Q: What does PET-OMAD-S (machine-learned potential) give for Ag2HgSiS3Te (space group Cm) (+1% (010) biaxial strain)?
A: The volume is 23.6 Å³/atom.

Task: estimate the EAM (force field) result for WMo3 (space group P2/m) (uniaxial strain ε = +1.5% along [001]).
Answer: volume 15.8 Å³/atom

Q: What does PBEsol give for VNiGe (space group Pnma)?
A: The volume is 12.6 Å³/atom.

Task: estimate the SG4 result for CuAgSi4P6 (space group Cm).
Answer: volume 18.2 Å³/atom

Q: What does PBEsol give for rutile stannic oxide (-0.75% (100) biaxial strain)?
A: The volume is 12.1 Å³/atom.
In the lab, unstrained SnO2 (P42/mnm) shows a volume of 11.92 Å³/atom (diffraction).

Q: What does LDA give for MgZnSe2 (space group P-6m2) (+2% uniaxial strain along [0001])?
A: The volume is 23.1 Å³/atom.

Task: estimate the optB88-vdW result for SrRu2Se6 (space group P-31m).
Answer: volume 23.4 Å³/atom

Q: What does PET-OMat-S (machine-learned potential) give for Hf2Cu6C (space group Fm-3m)?
A: The volume is 13.4 Å³/atom.

Task: estimate the Stillinger-Weber (force field) result for Cd2Zn4STe2Se3 (space group Cm) (-1% (001) biaxial strain).
Answer: volume 25.5 Å³/atom

Task: estimate the PET-OMat-S (machine-learned potential) result for Cd3S2Te (space group Cm) (+1.5% (001) biaxial strain).
Answer: volume 29.9 Å³/atom

Q: What does PBEsol give for YAgSe2 (space group C2/m) (+3% (100) biaxial strain)?
A: The volume is 25.7 Å³/atom.

Task: estimate the MACE-MPA-0 (machine-learned potential) result for SrPd2SnP (space group I4mm).
Answer: volume 21.1 Å³/atom

Task: estimate the PBEsol result for Bi2CN2O2 (space group P-3m1) (+2.4% biaxial strain in the (10-10) plane).
Answer: volume 15.8 Å³/atom

Task: estimate the PBEsol result for Nb2TaMo6 (space group C2/m) (uniaxial strain ε = -4.5% along [100]).
Answer: volume 15.8 Å³/atom

Q: What does r2SCAN give for MnNi3Co2 (space group Amm2) (remark: doubtful)?
A: The volume is 11.1 Å³/atom.

Task: estimate the MACE-MPA-0 (machine-learned potential) result for In2Ga2BAs5 (space group Cm) (+1% uniaxial strain along [100]).
Answer: volume 24.0 Å³/atom

Q: What does r2SCAN give for Ta2Si5C7 (space group R3m)?
A: The volume is 11.5 Å³/atom.

Task: estimate the MACE-MPA-0 (machine-learned potential) result for CaY3Al8 (space group R3m) (-2% (0001) biaxial strain).
Answer: volume 19.9 Å³/atom

Q: What does PBEsol give for La2Y3LuO9 (space group P3m1) (-1.2% uniaxial strain along [0001])?
A: The volume is 13.9 Å³/atom.

Task: estimate the SevenNet-l3i5 (machine-learned potential) result for Li2TaO3 (space group C2/c).
Answer: volume 9.4 Å³/atom

Task: estimate the PBEsol result for AgGe2Te3 (space group C2/c) (+2% biaxial strain in the (010) plane).
Answer: volume 25.2 Å³/atom

Q: What does r²SCAN+SOC give for Y2IrPd3 (space group R-3m)?
A: The volume is 18.4 Å³/atom.

Q: What does PET-MAD-S 1.6+D3(BJ) (machine-learned potential) give for Sn3Zr2SSe9 (space group P3m1) (uniaxial strain ε = +1.5% along [11-20])?
A: The volume is 25.8 Å³/atom.

Q: What does PBEsol give for Fe2Ni5Zn (space group I4/mmm)?
A: The volume is 10.8 Å³/atom.

Q: What does r2SCAN give for AuInGeS4 (space group I-4)?
A: The volume is 24.1 Å³/atom.

Q: What does r²SCAN+D4 give for C6H3F3 (space group C2/c) (under 3 GPa pressure)?
A: The volume is 9.1 Å³/atom.
Experiment gives C6H3F3 (C2/c) at ambient pressure a volume of 11.65 Å³/atom (233 K, diffraction).

Task: estimate the r2SCAN result for Sc4AgNi2Li (space group R-3m).
Answer: volume 17.5 Å³/atom

Task: estimate the MACE-MPA-0+D3(BJ) (machine-learned potential) result for C36H22Br3N10 (space group P-1).
Answer: volume 12.5 Å³/atom
As measured, C36H22Br3N10 (P-1) has a volume of 12.88 Å³/atom (293 K, diffraction).

Task: estimate the rev-vdW-DF2 result for V2Hf2S5Se3 (space group Pm).
Answer: volume 20.5 Å³/atom

Q: What does PET-MAD-S 1.6 (machine-learned potential) give for Ga4AlSb5 (space group Cm) (+0.8% (11-20) biaxial strain)?
A: The volume is 29.3 Å³/atom.

Task: estimate the r2SCAN result for CmO2 (space group Fm-3m).
Answer: volume 13.2 Å³/atom

Q: What does MACE-MPA-0+D3(BJ) (machine-learned potential) give for Mg4MnCd3S4Te4 (space group Cm) (+3% uniaxial strain along [010])?
A: The volume is 28.4 Å³/atom.